| Crystal | Symmetry | System | Method | Remark | Result | measured |
|---|---|---|---|---|---|---|
| cubic barium fluoride | Fm-3m, cubic | +1.6% biaxial strain parallel to (110) | G0W0+BSE | - | binding energy of the lowest zero-momentum exciton 1.269 eV; first bright exciton energy EX 8.565 eV; real part of the complex refractive index at 589 nm with excitonic effects 1.571 | unstrained BaF2 (Fm-3m): refractive index 1.46 (infrared window material) |
| GaPSSe3 | P1 | - | HSE06 hybrid DFT | without LO-TO splitting | highest optical phonon frequency at Γ 525 cm^-1 | - |
| Cu₂GeO₄ | C2/c, monoclinic | uniaxial strain ε = +1.2% along [100] | HSE06 hybrid DFT | - | total magnetic moment per atom 0.00 μ_B/atom | - |
| Nb5Zn | P-62m | - | GGA-PBEsol | - | V/N 17.3 Å³ per atom | - |
| InSnTi₆ | P-6m2, hexagonal | - | DFT-LDA | - | E_form -0.29 eV atom⁻¹ | - |
| ordered Sn₀.₃₇₅Si₀.₆₂₅ | I-42m, tetragonal | - | GFN1-xTB (tight binding) | - | G_VRH 28.35 GPa; E_VRH 75.40 GPa; C11 100.9 GPa; C12 61.01 GPa; C13 59.75 GPa; C33 101.3 GPa | - |
| NbNi₃ | P6₃/mmc, hexagonal | - | r2SCAN meta-GGA | - | density of states within about 0.2 eV of the Fermi energy 0.534 states/eV per atom | - |
| Hf₄Mo | R-3m, rhombohedral | - | optB86b-vdW | - | V/N 20.2 Å³ per atom | - |
| BTiW | Cmcm, orthorhombic | - | GGA-PBEsol | - | electron-phonon resistivity at 300 K 11.6 μΩ-cm | - |
| Ni₃Sb | Pm-3m, cubic | - | HSE06 hybrid DFT | - | V/N 12.5 Å³ per atom | Ni3Sb (Pmmn): volume 13.02 Å³/atom (diffraction) |
| YNbO4 | P2/c | +1.2% uniaxial strain along [100] | HISS | without LO-TO splitting | highest optical phonon frequency at Γ 843 cm^-1 | unstrained YNbO4 (M fergusonite (monoclinic), C2/c): highest zone-centre phonon 815 cm⁻¹ (powder, Raman-active modes only, Raman spectroscopy) |
| Ag₂Al₃Co | P4/mmm, tetragonal | - | GGA-PBEsol | - | bulk modulus B0 129 GPa | - |
| Ta2Nb3V | R-3m | - | r2SCAN-L | - | density of states within about 0.4 eV of the Fermi energy 1.071 states/eV per atom; energy of mixing ΔE_mix (reference states: TaV₂ and TaNb₂, both in space group Fd-3m) 20.42 meV per atom | - |
| LaNiSn | P63/mmc | - | PET-OMat-S (machine-learned potential) | - | lowest optical phonon frequency at Γ (imaginary shown as negative) -29.50 cm^-1 | - |
| AgCuTi₂ | P4mm, tetragonal | - | GGA-PBEsol | - | V/N 15.1 Å³ per atom | - |
| H2GaBr5 | P1 | - | optB88-vdW | without LO-TO splitting | highest optical phonon frequency at Γ 2297 cm^-1 | - |